With LAK, we obtain for face-centered cubic platinum (-1.2% uniaxial strain along [001]) a N(E) within ~0.2 eV of EF of 1.865 states/eV per atom, an average vF of 4.005 10⁵ m/s, a strain energy of 0.277 meV/atom and a tension-positive uniaxial stress of -0.789 GPa.

Calculations on Co5Ni3Pt2 in Amm2 with SevenNet-0 (machine-learned potential) yield a cell volume per atom of 12.0 Å^3/atom.

Calculations on Mg2CdZnS4 in P1, #1 with HSE06 hybrid DFT yield a calculated energy gap of 3.24 eV.

Calculations on FeCo5Pd in R3m, #160 with r2SCAN meta-GGA yield a net spin moment of 1.73 Bohr magnetons per atom.

With rev-vdW-DF2, we obtain for GeSnS2Te2 in P-3m1, #164 a cell volume per atom of 24.5 Å^3/atom.

With DFT (PBEsol), we obtain for BaSrScSbO6 in R3 (remark: without LO-TO splitting) a highest optical phonon frequency at Γ of 764 1/cm.

Calculations on In2AsSb in P1 with r2SCAN meta-GGA yield a cell volume per atom of 31.8 Å^3/atom.

Calculations on tetragonal CHN in I4mm, #107 (at 1 GPa) with HISS yield a calculated minimum direct band gap of 9.275 eV.

With HSE06 hybrid DFT, we obtain for Ba2Ni3O8 in C2/m, #12 a mean bond length between the Ba site and its 6 nearest neighbours of 2.617 angstrom.

Calculations on MgAgScSe3 in Cm, #8 (on the lattice of MgAgGaSe3) with mBEEF yield a conduction-band effective mass of 1.83 m_e.

With PET-OMAD-S (machine-learned potential), we obtain for Lu5BiSe4 in Immm a formation energy of -1.34 eV per atom.

Calculations on orthorhombic Cu3AsS4 with DFT (PBEsol) yield a formation energy of -0.24 eV per atom. Measurements on Cu3AsS4 (Pmn21) find a formation enthalpy of -172.2 kJ/mol (powder, 298 K, EMF).